HfSTe (P2₁/m), neutral hafnium vacancy, 24-atom supercell
functional: HSE06+D3(BJ)
calculated largest eigenvalue gap in the neighborhood of the Fermi level: 1.349 eV
calculated energy gap between occupied and unoccupied states: 1.349 eV

Sn₂NiF₆(10-10) surface (P-3), 5.1 Å thick film
functional: HSE
net magnetic moment μ: 0.2 μB/atom

alpha-cristobalite SiO2 (P41212), C substituting for O, 3.12% C
functional: DD-r2SCANH
calculated largest eigenvalue gap in the neighborhood of the Fermi level: 7.570 eV
calculated energy gap between occupied and unoccupied states: 7.570 eV
net spin magnetization integrated over the cell: 2 μ_B
maximum local spin moment: 0.883 μ_B
expt.: undoped SiO2 (phase not stated): band gap 9.0 eV (indirect)

La2Si2O7 (C2/m)
functional: GGA-PBEsol
volume: 15 Å³ per atom
expt.: La2Si2O7 (P-1): volume 13.17 Å³/atom (diffraction)

Zr8C3N2 (C2/m), neutral C interstitial, 26-atom cell
functional: HSE
density of electronic states g(E) within roughly 0.4 eV on either side of the Fermi level: 0.269 states/eV per atom

Sn2Pt2S5Se3 (Pm), P substituting for S (site 2 of 5), 1 in 10
functional: r2SCAN+D3(BJ)
lattice parameter along the a axis: 6.362 Å
unit-cell parameter b: 3.690 Å
lattice parameter c: 11.25 Å
⟨d_NN⟩ (dopant site, 3-fold coordination): 2.502 Å
lattice volume change on a per-atom basis: -1.382 %

UFeSi (Pnma)
functional: SOGGA
remark: doubtful: it includes the strain energy of another functional's geometry
E_form: -0.5 eV/atom

Hf₂PtSe₄S₂ (Cm)
functional: rev-vdW-DF2
volume: 23 Å³ per atom